Simulation summary

We ran DFT-HSE06 on the monoclinic ordered Hf₀.₅Ti₀.₅Ni(100) surface [P2₁/m] (4.7 Å film) and found that its work function Φ is 3.98 eV.
When the (101) surface of VFe2Pt3 [P4/mmm] (10.5 Å film) is calculated with DFT-r2SCAN (remark: doubtful), the work function Φ is 4.71 eV.
We ran MS-PBEl on the orthorhombic Ca₂PtAu(010) surface [Amm2] (5.8 Å film) and found that its work function Φ is 2.97 eV.
When the cubic palladium phosphide sulfide(001) surface [P2₁3] (5.8 Å film) is calculated with DFT-HSE06, the work function Φ is 5.26 eV.
We ran DFT-HSE06 on the tetragonal Hf₂FeIn(110) surface [P4/mmm] (10.7 Å film) and found that its work function Φ is 4.25 eV.
When the tetragonal MoNi₂Al(110) surface [P4/mmm] (5.7 Å film) is calculated with r2SCAN+rVV10, the work function Φ is 4.64 eV.
When a sheet of WReS4 [Pmmn] (1 layer) is calculated with DFT-HSE06, the work function Φ is 4.43 eV.
When a (11-20) film of RhCo3Pt (about 8 Å thick, with Cu for the outermost Rh) is calculated with DFT-r2SCAN, the work function Φ is 4.68 eV.
When the tetragonal BaCaPb(101) surface [P4/nmm] (4.4 Å film) is calculated with rev-vdW-DF2, the work function Φ is 2.45 eV.
In experiments on IrSi (Pnma), the work function is 5.08 eV (photoemission in UHV). When the MnP-type iridium monosilicide(010) surface (8.1 Å film) is calculated with DFT-HSE06, the work function Φ is 5.03 eV.
We ran DFT-HSE06 on the hexagonal La₃Pd₂CuIn₃(101̄0) surface [P6̄2m] (6.6 Å film) and found that its work function Φ is 2.58 eV.
When the (101) surface of L10 AuCu [P4/mmm] (11.1 Å film) is calculated with WC, the work function Φ is 5.14 eV.
We ran r2SCAN+rVV10 on a 2D form of monoclinic WSnS₂Se₂ [Cm] (3 layers) (remark: doubtful) and found that its work function Φ is 5.90 eV.
We ran TASK on the rhombohedral Mg₄IrCu₂(0001) surface [R3̄m] (14.1 Å film) and found that its work function Φ is 2.93 eV.
When the hexagonal IrAl₂(101̄0) surface [P6̄2m] (12.3 Å film) is calculated with r2SCAN+SOC, the work function Φ is 4.72 eV.
We ran TASK on the point defect V_Br⁰ (4-fold site) in a sheet of Y₂OBr₂ (20-atom cell) (remark: doubtful) and found that its work function Φ is 3.30 eV.